{"compound": "K2Ca(CO3)2", "space_group": "R-3m", "method": "DFT-PBEsol", "bulk modulus [GPa]": 49, "measured": "bulk modulus 46.9 GPa (single crystal, 295 K, single-crystal and powder synchrotron XRD in a diamond anvil cell)"}
{"compound": "niobium mononitride", "space_group": "Fm3̄m, #225", "method": "AM05", "bulk modulus [GPa]": 338, "measured": "bulk modulus 348 GPa"}
{"compound": "niobium iron antimonide", "space_group": "F4̄3m, #216", "method": "LAK", "bulk modulus [GPa]": 166}
{"compound": "tetragonal WSi2", "space_group": "I4/mmm", "method": "rVV10", "bulk modulus [GPa]": 210, "measured": "bulk modulus 222 GPa"}
{"compound": "tetraberyllium boride", "space_group": "P4/nmm, #129", "method": "r2SCANh", "bulk modulus [GPa]": 141, "measured": "bulk modulus 132 GPa (ceramic, contains BeO and BeB2 impurities, some porosity)"}
{"compound": "K2NiF4-type distrontium ruthenate", "method": "BEEF-vdW", "bulk modulus [GPa]": 123}
{"compound": "siderite (ferrous carbonate)", "space_group": "R3̄c, #167", "method": "r2SCAN+D3", "remark": "D3 may have made this false", "bulk modulus [GPa]": 129, "measured": "bulk modulus 117 GPa (calcite structure, powder, 300 K, high-pressure XRD)"}
{"compound": "zincochromite (zinc chromite)", "method": "optB86b-vdW", "bulk modulus [GPa]": 188, "measured": "bulk modulus 183.1 GPa (spinel)"}
{"compound": "manganese bismuth telluride", "space_group": "R3̄m, #166", "method": "SCAN", "bulk modulus [GPa]": 25}
{"compound": "rutile-type manganese difluoride", "method": "optB86b-vdW", "bulk modulus [GPa]": 91, "measured": "bulk modulus 88 GPa"}
{"compound": "δ-aluminium oxyhydroxide", "space_group": "Pmn2₁, #31", "method": "HSE06+D3", "bulk modulus [GPa]": 184, "measured": "bulk modulus 152 GPa (powder, static compression)"}
{"compound": "MgIn2S4", "space_group": "Imma", "method": "LAK", "bulk modulus [GPa]": 74}
{"compound": "Y-124", "space_group": "Cmmm, #65", "method": "PET-OMat, Reuss's bound at 300 K, on a structure that the potential relaxed and DFT didn't", "bulk modulus [GPa]": 86, "measured": "bulk modulus 108.4 GPa (powder, synchrotron X-ray diffraction in helium at room temperature)"}
{"compound": "KAl₃(SO₄)₂(OH)₆", "space_group": "R3̄m, #166", "method": "PET-MAD, Reuss's bound at 300 K, on a structure that the potential relaxed and DFT didn't", "bulk modulus [GPa]": 49}
{"compound": "BaV₂O₆·H₂O", "space_group": "P2₁2₁2₁, #19", "method": "LDA, Reuss's bound, as under hydrostatic pressure", "bulk modulus [GPa]": 36}
{"compound": "413 MAX phase AlTi₄N₃", "method": "B3LYP", "bulk modulus [GPa]": 208, "measured": "bulk modulus 216 GPa (powder, synchrotron X-ray diffraction in a diamond anvil cell to 55 GPa)"}
{"compound": "ruthenium(IV) oxide", "space_group": "Pa3̄, #205", "method": "rVV10", "bulk modulus [GPa]": 272, "measured": "bulk modulus 399 GPa (cubic Pa-3)"}
{"compound": "europium iron garnet (Eu₃Fe₅O₁₂)", "method": "DFT-r2SCAN", "bulk modulus [GPa]": 152, "measured": "bulk modulus 155 GPa (garnet, single crystal, 298 K, from single-crystal stiffnesses)"}
{"compound": "thallium arsenic selenide", "space_group": "R3m, #160", "method": "optB88-vdW", "bulk modulus [GPa]": 22}
{"compound": "orthorhombic cesium lead tribromide", "space_group": "Pnma, #62", "method": "vdW-DF2, Reuss's bound, as under hydrostatic pressure", "remark": "it relaxed far from the starting structure", "bulk modulus [GPa]": 16, "measured": "bulk modulus 15.5 GPa"}
{"compound": "thenardite-type cadmium orthosilicate", "method": "PBE+D3, Reuss's bound, as under hydrostatic pressure", "bulk modulus [GPa]": 111, "measured": "bulk modulus 119.2 GPa (single crystal, 298 K, single-crystal X-ray diffraction in a diamond-anvil cell to 9.51 GPa)"}
{"compound": "body-centered cubic vanadium", "method": "vdW-DF-cx", "bulk modulus [GPa]": 194, "measured": "bulk modulus 161.9 GPa (bcc)"}
{"compound": "sodium bromate", "space_group": "P2₁3, #198", "method": "BLYP", "bulk modulus [GPa]": 23, "measured": "bulk modulus 30.9 GPa (single crystal, 298 K, from single-crystal elastic constants)"}
{"compound": "inverse spinel NFO", "space_group": "Imma, #74", "method": "PBE+U", "bulk modulus [GPa]": 173, "measured": "NiFe2O4 (Fd-3m): bulk modulus 198.2 GPa"}